First-principles data

formula & space group & method & bulk modulus B [GPa] & expt. \\
\hline
NbP & I4$_{1}$md & r²SCAN & 195 & bulk modulus 207 GPa (synchrotron XRD in a diamond anvil cell) \\
InSn4Te5 & Immm & r2SCAN+rVV10 & 46 & - \\
K$_{3}$VO$_{3}$S & P2$_{1}$/m & r²SCAN & 25 & - \\
Sr$_{4}$GeSe$_{5}$ & I4 & r2SCAN+rVV10 & 45 & - \\
AuAsTe & Cm & r2SCAN+rVV10 & 40 & - \\
Ta3VW4 & P4/mmm & r²SCAN & 256 & - \\
GeRuSe & Pmn2$_{1}$ & r²SCAN & 138 & - \\
Y$_{2}$Ag$_{3}$Au & P4mm & r²SCAN & 88 & - \\
Sr$_{3}$MnN$_{3}$ & P6$_{3}$/m & r²SCAN & 62 & - \\
Ta$_{2}$V$_{3}$Ru & R$\bar{3}$m & r²SCAN & 236 & - \\
Ca$_{3}$Mg$_{2}$Al$_{9}$ & Immm & r²SCAN & 56 & - \\
Zr3PN & Cmcm & r²SCAN & 179 & - \\
FeTa$_{2}$S$_{6}$ & Cm & r2SCAN+rVV10 & 52 & - \\
Zr$_{5}$Pb$_{3}$As & P6$_{3}$/mcm & r²SCAN & 109 & - \\
KCuThS$_{3}$ & Cmcm & r²SCAN & 35 & - \\
MgAgAl$_{3}$ & P2$_{1}$/m & r²SCAN & 73 & - \\
GdZnGe & P6$_{3}$/mmc & r²SCAN & 83 & - \\
La$_{4}$Ag$_{3}$Au$_{2}$ & P$\bar{3}$m1 & r²SCAN & 60 & - \\
BaCaVO(PO4)2 & P21/c & r2SCAN+U & 86 & - \\
Li2ZnI4 & Pnma & r2SCAN+rVV10 & 19 & - \\
BaZn3Al2 & Cmcm & r²SCAN & 56 & - \\
Tl$_{3}$OBr & P6$_{3}$/mmc & r2SCAN+rVV10 & 29 & - \\
Y$_{2}$NbRh$_{3}$ & R$\bar{3}$m & r²SCAN & 148 & - \\
RbBrO$_{4}$ & Pnma & r²SCAN & 17 & - \\
SrCo(AsO$_{4}$)(OH) & P2$_{1}$2$_{1}$2$_{1}$ & r2SCAN+U & 89 & - \\
ErFe6Ge6 & #191 & r²SCAN & 130 & - \\
Ca$_{3}$Ga$_{2}$ & P4/mbm & r²SCAN & 35 & - \\
Mg$_{2}$ZrO$_{4}$ & C2/m & r²SCAN & 140 & - \\
Ru$_{2}$AuAl$_{3}$ & P4/mmm & r²SCAN & 192 & - \\
V6MnRu & Amm2 & r²SCAN & 158 & - \\
HfRuIrAl & F$\bar{4}$3m & r²SCAN & 231 & - \\
BaPd2Al3 & Cmcm & r²SCAN & 88 & - \\